Calculated properties

compound & symmetry & system & lab value & theory & remark & result \\
\hline
monoclinic silver gallium diselenide (AgGaSe2) & C2/m & - & AgGaSe2 (I-42d): volume = 24.42 Å³/atom (diffraction) & PET-OMAD-S (machine-learned potential) & - & volume 19.6 Å3/atom \\
rhombohedral PtPbBi6I12 & R-3 & chlorine incorporated on the iodine sublattice (ClI) (2-fold site), 1 in 24 & - & PET-OMAD-S+D3(BJ) (machine-learned potential) & - & substitution energy E_sub -0.25 eV \\
trigonal Ti6AlPb & P-3m1 & - & - & DFT (r2SCAN) & - & volume 17.5 Å3/atom \\
rhombohedral V2Ru3Fe3 & R3m & chromium incorporated on the vanadium sublattice (Cr_V) (14-fold site), 1 in 8 & - & optPBE-vdW & doubtful: it includes the strain energy of another functional's geometry & substitution energy E_sub 0.94 eV \\
NbMo3Fe8 & P3m1 & Mn substituting for Fe (site 4 of 4), 1 in 24 & - & DFT (r2SCAN) & doubtful & density of electronic states g(E) within roughly 0.4 eV on either side of the Fermi level 0.833 states/eV per atom; degree of spin polarisation around E_F -2.28 %; net magnetic moment of the simulation cell (spin only) 56.7 Bohr magnetons; largest atomic spin magnetic moment 3.033 Bohr magnetons \\
CuGeO3 & C2/m & - & - & rVV10 & not the ground state & magnetic moment per atom 0.20 Bohr magnetons per atom \\
tetragonal CaFe2Si2 & I4/mmm & - & - & PBEsol+DMFT & - & largest lasting magnetic moment of any d shell in the paramagnetic regime 1.161 Bohr magnetons; largest equal-time local magnetic moment of any d shell 2.017 Bohr magnetons \\
Sc2In2GaN5 & Immm & neutral N vacancy (next to 4 In and 2 Sc), 30-atom cell & - & DFT (r2SCAN) & - & mean outward relaxation of the nearest neighbours around the defect -0.004 angstrom; maximum displacement of a host atom from its unrelaxed position 0.104 angstrom \\
tetragonal Ti4Zn & I4/mmm & niobium incorporated on the titanium sublattice (NbTi) (next to 12 Ti), 1 in 20 & - & DFT (r2SCAN) & - & cell length a 2.901 angstrom; c-axis lattice parameter 19.72 angstrom; average of the 12 shortest interatomic distances from the doping site 2.923 angstrom; change in average atomic volume 0.075 % \\
Ta3Nb3W4Mo2 & I4/mmm & - & - & BLYP & doubtful: it includes the strain energy of another functional's geometry & Ta3W2Mo–Nb3W2Mo mixing energy (P4/mmm endmembers as reference) 0.704 meV per atom \\
monoclinic GaAl2In2BP6 & Cm & - & - & PET-MAD-S 1.6+D3(BJ) (machine-learned potential) & - & volume 20.1 Å3/atom \\
monoclinic AlGaS2F2 & Pm & - & - & HSE06+D3 & - & density 2.839 g cm⁻³; mean nearest-neighbour (NN) spacing 1.897 angstrom; average distance between each Ga atom and its closest neighbour 1.762 angstrom; average distance between each Al atom and its closest neighbour 1.651 angstrom \\
HfZrSSe3 & P2/m & - & - & rVV10 & - & calculated width of the largest electronic gap close to E_F 0.261 eV; calculated energy gap between occupied and unoccupied states 0.261 eV \\
rhombohedral W6Ag & R-3 & (10-11) surface, 7.8 Å film & - & r2SCAN+rVV10 & - & calculated energy band gap 0.00 eV \\
CoPd2 & C2/m & (001) surface, 11.9 Å film & - & HSE03 & doubtful: the cells may be in different spin or electronic states, so their differences needn't come from the stated change & magnetic moment per atom 0.95 Bohr magnetons per atom \\
trigonal BaLaAl2Ge2 & P-3m1 & mercury incorporated on the aluminum sublattice (HgAl), 1 in 8 & - & DFT (LDA) & - & density of electronic states g(E) within roughly 0.4 eV on either side of the Fermi level 0.476 states/eV per atom \\